DFT results

Q: What does DFT-r2SCAN give for GdO4Pd2 (I41/a, No. 88)?
A: The bulk modulus is 171 GPa.

Task: estimate the r2SCAN+rVV10 result for Sc2Si4Ti3 (P21/c, No. 14).
Answer: bulk modulus 132 GPa

Task: estimate the DFT-r2SCAN result for NbMoNi6 (Pmm2).
Answer: bulk modulus 243 GPa

Task: estimate the DFT-r2SCAN result for Si3Yb5 (I4/mcm, No. 140).
Answer: bulk modulus 53 GPa

Task: estimate the DFT-r2SCAN result for CaGaGe (P63/mmc).
Answer: bulk modulus 54 GPa

Task: estimate the DFT-r2SCAN result for Cu3O4Y (Pm-3n, No. 223).
Answer: bulk modulus 178 GPa

Task: estimate the r2SCAN+D4 result for PtSeTe (P21/m, No. 11).
Answer: bulk modulus 45 GPa

Q: What does DFT-r2SCAN give for Ag2CdS4Sn (I-42m, No. 121)?
A: The bulk modulus is 58 GPa.

Task: estimate the DFT-r2SCAN result for AlGa7Sb8 (F-43m, No. 216).
Answer: bulk modulus 54 GPa

Q: What does r2SCAN+rVV10 give for AgCdGaS3 (Cm, No. 8)?
A: The bulk modulus is 67 GPa.

Task: estimate the DFT-r2SCAN result for TaMo4 (I4/m).
Answer: bulk modulus 261 GPa

Q: What does r2SCAN+rVV10 give for Cu4S4Ti (I-42m, No. 121)?
A: The bulk modulus is 89 GPa.

Task: estimate the r2SCAN+rVV10 result for Cu2GeMgSe4 (I-42m, No. 121).
Answer: bulk modulus 66 GPa

Task: estimate the r2SCAN+rVV10 result for Ag2Mg3 (I4/mmm, No. 139).
Answer: bulk modulus 63 GPa

Q: What does DFT-r2SCAN give for Cu4Ga3Hg8NbS16 (I-4, No. 82)?
A: The bulk modulus is 68 GPa.

Q: What does DFT-r2SCAN give for C5Nb2Ta4 (C2/m, No. 12)?
A: The bulk modulus is 272 GPa.

Task: estimate the r2SCAN+rVV10 result for Hf3PSe3 (I4132, No. 214).
Answer: bulk modulus 87 GPa

Task: estimate the DFT-r2SCAN result for Nb6Zn7 (R-3m, No. 166).
Answer: bulk modulus 162 GPa

Q: What does DFT-r2SCAN give for B10Ca5Rh14 (Fmmm, No. 69)?
A: The bulk modulus is 192 GPa.

Task: estimate the r2SCAN+rVV10 result for AgRb2Se4V (Fddd, No. 70).
Answer: bulk modulus 20 GPa

Task: estimate the DFT-r2SCAN result for Co3NiS5Sb3 (R3, No. 146).
Answer: bulk modulus 103 GPa

Q: What does DFT-r2SCAN give for Pt5ZnSi (P4/mmm)?
A: The bulk modulus is 227 GPa.

Task: estimate the DFT-r2SCAN result for Sc5Au2Sb (I4/mcm).
Answer: bulk modulus 81 GPa

Task: estimate the r2SCAN+U result for CoHo3O6 (Cmc21, No. 36).
Answer: bulk modulus 152 GPa

Q: What does DFT-r2SCAN give for Cr4CuGaS8 (F-43m, No. 216)?
A: The bulk modulus is 97 GPa.

Q: What does DFT-r2SCAN give for Al3N2Sc9 (P-3m1, No. 164)?
A: The bulk modulus is 93 GPa.

Q: What does DFT-r2SCAN give for Mo3B2 (P4/mbm)?
A: The bulk modulus is 315 GPa.

Task: estimate the DFT-r2SCAN result for AlCo2Fe2Ni (P-3m1, No. 164).
Answer: bulk modulus 184 GPa

Q: What does r2SCAN+rVV10 give for CdCsLuSe3 (Cmcm, No. 63)?
A: The bulk modulus is 29 GPa.

Q: What does DFT-r2SCAN give for TiGeO4 (Cmmm)?
A: The bulk modulus is 241 GPa.

Task: estimate the r2SCAN+D4 result for tetradymite-type Sb2SeTe2.
Answer: bulk modulus 28 GPa
Experimentally, it has a bulk modulus of 44 GPa (powder, high-pressure X-ray diffraction).

Q: What does DFT-r2SCAN give for CuNTi2 (P63/mmc, No. 194)?
A: The bulk modulus is 168 GPa.